Simulation summary

formula & space group & method & calculated smallest direct gap [eV] & experiment \\
\hline
AgHg$_{2}$GaS$_{4}$ & I-42m & DFT-HSE06 & 1.191 & - \\
bismuth sulfide bromide (BiSBr) & P3m1 & HSE06+D3(BJ) & 2.385 & BiSBr (Pnma): smallest direct gap 2.25 eV (nanostructure, optical absorption) \\